Simulation summary

PBEsol+D3 run on wurtzite ZnTe finished: cell volume per atom = 27.3 A^3/atom; vs expt.: volume = 27.59 Å³/atom (diffraction)
PBEsol run on platinum nickel silicide PtNiSi2 (space group Pmc2_1, orthorhombic) finished: cell volume per atom = 13.3 A^3/atom
optB88-vdW run on Mn2TeSe (space group P3m1, trigonal), opposite spins on successive (11-20) layers finished: cell volume per atom = 27.6 A^3/atom
PBE run on magnesium zinc oxide MgZn3O4 (space group Cm, monoclinic), +3% isotropic strain within the (001) plane finished: cell volume per atom = 12.6 A^3/atom